DFT results

Crystal; Space group; Case; Method; Remark; Result; experiment
Ag₆TeSe₆; R3̄m; -; DFT (PBEsol); -; min. optical phonon freq. at Γ (imag. as negative) 11.19 cm-1; -
2H-WSe2; P63/mmc; +6.75% shear strain between [1-100] and [11-20]; DD-RSH-CAM+SOC; -; computed minimum direct band gap 1.759 eV; unstrained WSe2 (P63/mmc): smallest direct gap = 1.62 eV (spectroscopic ellipsometry)
TaNbAsP; Pmm2; -; r2SCAN meta-GGA; -; average volume per atom 16.7 Å³ per atom; -
Ti4PN2S; P-6m2; -; MACE-MPA-0 (machine-learned potential); -; average volume per atom 12.1 Å³ per atom; -
A15 V3Ga; Pm-3n; -; revTPSS; -; computed band gap 0.00 eV; band gap = 0 eV (β, Cr3Si type, a metal, no gap)
MgLiVO4; Cmcm; at 5 GPa; vdW-DF2; -; computed band gap 3.05 eV; MgLiVO4 (Cmcm) at ambient pressure: band gap = 3.43 eV (powder, UV-Vis diffuse reflectance)
L12 NbAl₃; -; -; r2SCAN meta-GGA; -; average volume per atom 15.6 Å³ per atom; -
CaCu₂C₂; Fddd; in the CaRu₂C₂ lattice; HSE06 hybrid DFT; -; average DOS within approximately ±0.2 eV of the Fermi level 0.426 states/eV per atom; -
CaPt₃ZnAl; P2/m; -; HSE06 hybrid DFT; -; Debye temperature from elastic constants 279.4 K; -
Co2B; I4/mcm; +0.8% biaxial strain in the (001) plane; HSE06 hybrid DFT; -; net magnetic moment μ 1.00 μ_B/atom; unstrained Co2B (Al2Cu type, I4/mcm): saturation moment per atom = 0.507 μB (bulk magnetic measurements)
CaRuRhP2; I-4m2; -; r2SCAN-L; -; average DOS within approximately ±0.2 eV of the Fermi level 0.398 states/eV per atom; -
Sc₂SbBi; P6₃/mmc; -; r2SCAN meta-GGA; -; average DOS within approximately ±0.2 eV of the Fermi level 0.185 states/eV per atom; -
ordered Cd₀.₈Mg₀.₂S; I4̄m2; -; r2SCAN meta-GGA; without LO-TO splitting; highest phonon wavenumber at q = 0 (without LO–TO splitting) 362 cm-1; -
wurtzite ZnS; P63mc; -; r2SCAN meta-GGA; -; "unit-cell parameter a 3.806 Å; length of lattice vector c 6.246 Å; ρ 4.130 g/cc; avg. NN distance r_NN 2.334 Å; average distance d_avg from S to the 4 nearest atoms 2.335 Å"; a = 3.814, c = 6.258 Å (wurtzite, 298 K), density = 4.09 g/cm³ (wurtzite 2H, X-ray density)
Hf₂AlSi₂; Immm; biaxially strained by +1.6% in the (010) plane; PET-MAD-S 1.6 (machine-learned potential); -; "strain energy 6.828 meV per atom; half-trace of the in-plane stress tensor (compression negative) 4.022 GPa"; -
AlSc₂In₃N₆; P3m1; -; r2SCAN meta-GGA; without LO-TO splitting; highest phonon wavenumber at q = 0 (without LO–TO splitting) 671 cm-1; -
CrW₂CN₂; C2; at a pressure of 5 GPa; PET-OMat-S (machine-learned potential); -; min. optical phonon freq. at Γ (imag. as negative) 216.8 cm-1; -
Cu₂ZrAs₂; P3̄m1; -; SOGGA11; without LO-TO splitting; highest phonon wavenumber at q = 0 (without LO–TO splitting) 226 cm-1; -
La3LuCu4O4; I4mm; -; DFT (PBEsol); -; E_f -1.77 eV atom⁻¹; -
MnCo₂FeN; P4/mmm; -; r2SCAN meta-GGA; -; E_f -0.10 eV atom⁻¹; -
RbRhS2; R3m; -; PET-MAD-S 1.6+D3(BJ) (machine-learned potential); -; min. optical phonon freq. at Γ (imag. as negative) 86.30 cm-1; -
TiPtPd2; P4/mmm; -; r2SCAN meta-GGA; -; "ρ 12.70 g/cc; avg. NN distance r_NN 2.743 Å; unit-cell parameter a 3.879 Å; length of lattice vector c 3.960 Å; average nearest-neighbor distance at the 12-coordinate Ti site 2.762 Å"; -
Lu₂ZrN₃; P3̄m1; in the Y₂ZrN₃ lattice; r2SCAN meta-GGA; -; ρ_0 × λ (∥ c) 41.06 10⁻¹⁶ Ω m²; -
NbIr; P4/mmm; under uniaxial strain of -0.5% in the [100] direction; HSE06 hybrid DFT; without LO-TO splitting; highest phonon wavenumber at q = 0 (without LO–TO splitting) 211 cm-1; -